DFT results

At the r²SCAN+D3(BJ) level, a free-standing 2D crystal of tetragonal SnCuO2 [P4mm, #99] (3 layers) (remark: doubtful) shows a work function of 5.25 eV.
According to DFT (r2SCAN), a sulfur substitutional on bromine in orthorhombic indium(I) bromide [Cmcm, #63] (25% S) has a calculated widest gap near the Fermi level of 0.467 eV and a calculated gap between filled and empty levels of 0.000 eV. Experiment gives undoped InBr (Cmcm) a band gap of 2.13 eV (single crystal, 2 K, wavelength-modulated absorption).
At the DFT (r2SCAN) level, the (111) face of L12 Au3Pt (7.0 Å film) shows a work function of 5.47 eV.
According to PBE0@PBE, the (010) face of monoclinic SnGe2N4 [P2_1/m, #11] (8.1 Å film) has an ionization potential of 6.97 eV.
According to PBE+D3(BJ), the (110) face of CsCl-type cesium iodide (9.6 Å film) has an ionization potential of 4.88 eV. When CsI (Pm-3m) is measured, the ionisation energy is 6.4 eV (photoemission threshold).
According to revPBE+D3(BJ), a free-standing 2D crystal of rhombohedral cadmium chloride [R-3m, #166] (3 layers) has a calculated smallest direct gap of 3.867 eV. Experiment gives bulk CdCl2 (R-3m) a band gap of 6.4 eV (single crystal, near-normal-incidence reflectance).
At the DFT-LDA level, the (001) face of FeSi-type manganese monosilicide (9.1 Å film) shows a net moment of 0.81 μB per atom.
According to DFT-LDA, the (001) surface of Sc2AlN3 [I4/mmm] (19.5 Å film) (remark: doubtful: it includes the strain energy of another functional's geometry) has a surface energy of 1.23 J/m².
At the rev-vdW-DF2 level, an aluminum substitutional on germanium (site 4 of 4) in monoclinic Ge4SSe3 [Pm, #6] (12.5% Al) shows a calculated gap between filled and empty levels of 0.000 eV.
At the DFT-LDA level, monoclinic Ga4N3Cl3 [Cm, #8] (remark: doubtful: it includes the strain energy of another functional's geometry) shows an energy of formation of -0.76 eV per atom.
At the DFT (PBE) level, orthorhombic MoGeSi [Cmcm, #63] shows an energy of formation of -0.30 eV per atom.
According to DFT (PBEsol), a neutral Hf vacancy in rutile HfO2 [P42/mnm] (24-atom cell) (remark: doubtful) has a calculated widest gap near the Fermi level of 3.848 eV. Experimentally, undoped HfO2 (phase not stated) has a band gap of 6.0 eV.
At the DFT (r2SCAN) level, cubic BeMnTi2 [Fm-3m, #225] shows a calculated band gap of 0.00 eV.
At the PBE+D3(BJ) level, a free-standing 2D crystal of orthorhombic tungsten ditelluride [Pmn2_1, #31] (2 layers) shows a cleavage energy of 0.58 J/m².
According to GFN1-xTB (tight binding), orthorhombic B6P4SbAs [C222, #21] has a bulk modulus of 153 GPa.
At the DFT (PBEsol) level, orthorhombic Na3PN2O6 [Imm2, #44] shows a bulk modulus of 25 GPa.